DFT results

| Compound | Symmetry | System | Method | Remark | Result | observed |
|---|---|---|---|---|---|---|
| TaNbO5 | P2/m | - | HSE06@PBE | - | calculated band gap Eg 4.58 eV | - |
| AgGaSSe | Pm | under biaxial strain of -0.75% in the (010) plane | PBE+D3(BJ) | doubtful | cell length a 3.814 angstrom; d_max from Ag to its first coordination shell 2.720 angstrom | - |
| Pb2ZrTiO6 | R3m | - | GGA-PBEsol | - | ρ 8.097 g/cc; mean nearest-neighbour (NN) spacing 2.057 angstrom; cell length a 5.707 angstrom; c-axis length 14.17 angstrom; minimum nearest-neighbour distance for Pb 2.459 angstrom | - |
| Zn5S3SeTe | Imm2 | - | LAK | - | volume per atom 22.8 A^3/atom | - |
| ZnGeN2 | P-6m2 | - | vdW-DF | - | calculated band gap Eg 0.00 eV | ZnGeN2 (Pna21): band gap = 3.2 eV |
| Ga2PAs | Cmm2 | ε_[100] = -3%, uniaxial | GGA-PBEsol | - | electron effective mass m* 0.17 m_0 | - |
| In2GaAlO6 | R3 | - | GGA-PBE | - | electron effective mass m* 0.23 m_0 | - |
| LaCuOSe | P4/nmm | ε_[100] = +2%, uniaxial | GGA-PBEsol | without LO-TO splitting | highest-frequency Γ mode without LO–TO splitting 429 1/cm | - |
| Sc2CoMoO6 | C2/m | - | SevenNet-l3i5 (machine-learned potential) | - | bulk elastic modulus 76 GPa | - |
| MgZnTe2 | P3m1 | under biaxial strain of +4.5% in the (11-20) plane | HSE06@PBE | - | calculated band gap Eg 1.68 eV | - |
| Sr2HfZrO6 | P4/mmm | - | HSE06@PBE | - | calculated band gap Eg 5.32 eV | - |
| GaSb-I | - | - | PET-MAD-S 1.6 (machine-learned potential) | - | polycrystalline shear modulus in the Voigt-Reuss-Hill approximation 28.52 GPa; E_VRH 71.58 GPa; elastic constant C11 74.37 GPa; elastic constant C12 35.79 GPa; elastic constant C44 37.08 GPa | shear modulus = 34.2 GPa (isotropic average of measured elastic constants), Young's modulus = 76 GPa (sphalerite), C11 = 88.5 GPa (ZnS type, single crystal, adiabatic), C12 = 40.3 GPa (cubic), C44 = 42 GPa (single crystal) |
| In4O4SSe | Pmmm | +2% biaxial strain in the (001) plane | GGA-PBEsol | - | cell length a 3.675 angstrom; lattice constant b 4.182 angstrom; c-axis length 11.58 angstrom; ρ 5.918 g/cc; mean nearest-neighbour (NN) spacing 2.284 angstrom; shortest In–X distance (X in the first shell) 2.188 angstrom | - |
| Ge5SiN8 | I-4 | - | PET-OMat-S (machine-learned potential) | - | ΔEf -0.21 eV atom⁻¹ | - |
| Ta3WN4 | Imm2 | - | r²SCAN | - | d_max from Ta to its first coordination shell 2.231 angstrom | - |
| In5AlN6 | P31m | - | HSE06@PBE | - | calculated direct gap Eg,dir 1.213 eV | - |
| Pb3ZrNb2O9 | P4/mmm | - | r²SCAN | - | volume per atom 13.7 A^3/atom | - |
| BeTeO4 | I-4 | shear strain of +1.8% between the [100] and [001] directions | GGA-PBEsol | - | E(ε) − E(0) 0.239 meV per atom; τ_shear 0.307 GPa | - |
| MgGeN2 | R-3m | - | HSE06@PBE | - | calculated band gap Eg 3.61 eV | MgGeN2 (Pna21): band gap = 4.28 eV (film, optical transmittance) |
| double perovskite Cs2AgInF6 | Fm-3m | ε_[001] = +1.5%, uniaxial | GGA-PBE | doubtful | direction-averaged hole mass mh (harmonic mean) 1.905 m_0 | - |
| Al5InSb4As2 | Cm | - | PET-OMat-S (machine-learned potential) | - | lowest q = 0 optical phonon frequency ν_opt (minus sign if imaginary) 41.10 1/cm | - |
| ScAlN2 | P4/mmm | under biaxial strain of +1.2% in the (100) plane | revPBE | - | calculated band gap Eg 0.79 eV | - |
| CoNiB2 | Amm2 | under biaxial strain of +3% in the (001) plane | revPBE | - | near-Fermi-level density of states (DOS, window half-width ≈ 0.2 eV) 0.540 states/eV per atom; mean carrier speed at the Fermi energy 3.117 10⁵ m/s | - |
| Cr4O5 | Cmcm | - | GGA-PBE | doubtful: the average over energy may be far from the value at the Fermi level itself, and can even change the other way | near-Fermi-level density of states (DOS, window half-width ≈ 0.4 eV) 0.339 states/eV per atom; spin polarization around the Fermi energy 41.06 % | - |